Computed values

According to DFT-PBEsol, rhombohedral MgGaAlO4 in R3m (-1.2% equibiaxial strain in (11-20)) has an average volume per atom of 10 A^3/atom.
At the r2SCAN+rVV10 level, trigonal ordered TiSe1.5Te0.5 in P3m1 shows a DOS(EF) of 0.393 states/eV per atom.
At the DFT-r2SCAN level, CuGaSeTe in P4/mmm shows an electronic density of states near the Fermi level (within about 0.2 eV) of 0.408 states/eV per atom and a Fermi velocity averaged over the Fermi surface of 7.372 10⁵ m/s.
At the DFT-PBEsol level, tetragonal VTiHfN3 in I4mm (+2.4% (001) biaxial strain, out-of-plane dimension fixed) shows a mean nearest-neighbour distance of 2.063 Å, a shortest center-to-vertex distance in the Ti coordination polyhedron of 1.995 Å and a maximum distance from Ti to its first-shell neighbors of 2.294 Å.
According to GFN1-xTB (tight binding), rhombohedral ordered Sn0.2Ge0.1Si0.7 in R3m (remark: without LO-TO splitting) has a maximum zone-center phonon frequency (no LO-TO splitting) of 503 cm-1.
At the PET-MAD-S 1.6 (machine-learned potential) level, Nb3AsP2 in Cm shows an average volume per atom of 16 A^3/atom.
At the DFT-PBE level, rhombohedral VAuO2 in R-3m (remark: doubtful) shows an electronic density of states near the Fermi level (within about 0.2 eV) of 0.805 states/eV per atom and a Fermi velocity averaged over the Fermi surface of 2.859 10⁵ m/s.
At the HSE06@PBE level, orthorhombic ordered SnS1.5Se0.5 in Pmc21 (+2% uniaxial strain parallel to [010]) shows a calculated electronic band gap of 1.3 eV.
According to PET-OMat-S+D3(BJ) (machine-learned potential), trigonal ordered In0.75Ga0.25Se0.75S0.25 in P3m1 (+1.2% equibiaxial strain in (0001)) has a ΔE vs. the undeformed cell of 2.163 meV atom⁻¹ and a half-trace of the in-plane stress tensor (compression negative) of 0.985 GPa.
In the lab, K (Im-3m) shows a shear modulus of 1.3 GPa (bcc), a Young's modulus of 3.6 GPa (bcc), a C11 of 3.69 GPa (single crystal, 298 K), a C12 of 3.14 GPa (bcc, single crystal, 298 K), a C44 of 1.88 GPa (single crystal) and a Poisson's ratio of 0.381 (Voigt-Reuss-Hill average of measured elastic constants). According to PET-MAD-S 1.6 (machine-learned potential), body-centered cubic K has a polycrystalline shear modulus in the Voigt-Reuss-Hill approximation of 1.26 GPa, an aggregate Young's modulus Y (VRH) of 3.35 GPa, an elastic tensor component C11 of 3.68 GPa, an elastic tensor component C12 of 3.18 GPa, an elastic tensor component C44 of 3.09 GPa and an isotropic Poisson ratio (VRH) of 0.333.
According to DFT-r2SCAN, tetragonal TlAuCs2I6 in P4/mmm has an average volume per atom of 44 A^3/atom.
At the MACE-MPA-0 (machine-learned potential) level, monoclinic Ge2CO6 in C2 shows an average volume per atom of 12 A^3/atom.